- B2 Ga1 N6 Sc3 (Cm): PBE volume per atom 11.6 Å^3/atom
- Ge7 Si1 (R3m), neutral missing Ge atom (v_Ge) (site 3 of 7), 32-atom host supercell: r2SCAN mean radial shift ⟨Δr⟩ of the defect's first neighbours (negative if inward) -0.162 Å, maximum displacement of a host atom from its unrelaxed position 0.393 Å
- C1 O2 V2 (I-4m2), freestanding sheet, 3 monolayers: r2SCAN+rVV10 DOS near EF (about ±0.2 eV) 0.505 states/eV per atom, spin polarization around the Fermi energy 73.08 %, highest spin moment of any atom 0.986 μB
- 4H-silicon carbide (P63mc), (10-10) slab, film thickness: 10.7 Å, termination: H: HSE06 computed Eg 3.60 eV [lab value: bulk SiC (4H, P63mc): band gap = 3.2 eV (300 K)]
- S2 Se2 Sn1 Zr1 (Pm), I substitutional on Se (I_Se) (next to 2 Sn and 1 Zr), 1 out of 8: PBE (remark: doubtful: it includes the strain energy of another functional's geometry) substitution energy E_sub -0.55 eV
- Al4 Ba1 (I4/mmm), (100) slab, thickness t = 9.2 Å: PBEsol (remark: doubtful: it includes the strain energy of another functional's geometry) E_surf 0.97 J m⁻²
- aluminum arsenide (AlAs), film, in (10-10) orientation,, thickness of about 14 Å, with substitution of the outermost As by N: r2SCAN+rVV10 computed Eg 1.39 eV
- VZn3 (Pm-3m), Al substituting for Zn, 1 in 24: r2SCAN+SOC DOS near EF (about ±0.4 eV) 0.459 states/eV per atom
- α-Sr2VO4 (I4/mmm), (001) slab, thickness t = 12.6 Å: HSE06 computed Eg 0.00 eV [lab value: Sr2VO4 (I4/mmm): band gap = 0.2 eV (film, optical conductivity)]
- alumina (Al2O3) (R3m), neutral missing Al atom (v_Al) (5-fold site), 35-site supercell, μ_O at the O-rich limit: r2SCAN+D3(BJ) (remark: doubtful: it includes the strain energy of another functional's geometry) E_form 3.99 eV
- Cd2 S2 Se1 Zn1 (I-4m2), (100) slab, thickness t = 6.1 Å: LDA (remark: doubtful: it includes the strain energy of another functional's geometry) E_surf 0.54 J m⁻²
- LaZn3PbSi (P63/mmc): PBE (remark: doubtful: it includes the strain energy of another functional's geometry) mixing enthalpy with respect to P6/mmm LaZn3Si2 and P6/mmm LaZn3Pb2 70.83 meV atom⁻¹
- B1 Rh3 Sc1 (Pm-3m), C substitutional on B (C_B), x_C = 25%: r2SCAN DOS near EF (about ±0.4 eV) 0.485 states/eV per atom
- Pt2NiCu9 (P4/mmm): LDA heat of formation -0.07 eV/atom
- Cd2STe (P-4m2): HSE06@PBE computed Eg 1.24 eV
- WC-type niobium nitride (P-6m2), (11-20) slab, thickness t = 8.8 Å: PBE (remark: doubtful: it includes the strain energy of another functional's geometry) E_surf 2.97 J m⁻²
- Pt3ZnS4O2 (Amm2): SevenNet-0 (machine-learned potential) volume per atom 16.0 Å^3/atom
- chalcopyrite CuInSe2 (I-42d), (110) surface, 8.2 Å film: LDA computed minimum direct band gap 0.644 eV [lab value: bulk CuInSe2 (chalcopyrite, I-42d): band gap = 1.0 eV (direct)]
- silica (SiO2) (P1): HSE06@PBE computed largest gap near EF 7.535 eV, computed highest occupied to lowest unoccupied eigenvalue gap 7.535 eV [lab value: SiO2 (quartz, P3121): band gap = 9.0 eV (approximate)]
- tribarium silicate (Ba3SiO5) (I4/mcm): HSEsol computed largest gap near EF 4.828 eV, computed highest occupied to lowest unoccupied eigenvalue gap 4.828 eV
- C2 Nb1 Ta1 (R-3m), N substitutional on C (N_C), 1 out of 14: r2SCAN DOS near EF (about ±0.4 eV) 0.317 states/eV per atom
- Hf4 Se5 Te3 (Cm): optB86b-vdW DOS near EF (about ±0.4 eV) 0.203 states/eV per atom
- ZrPtS2Se2, sheet: WC (remark: doubtful) CBM depth below vacuum 5.21 eV
- Al3 As3 In1 Sb1 (R3m): PBE Hill-averaged shear modulus GH 32.40 GPa, polycrystalline Young's modulus (Hill) 81.80 GPa, ω_max(Γ) of the simulation cell 349.2 cm-1, mixing enthalpy with respect to P-43m Al3InSb4 and P-43m Al3InAs4 24.66 meV atom⁻¹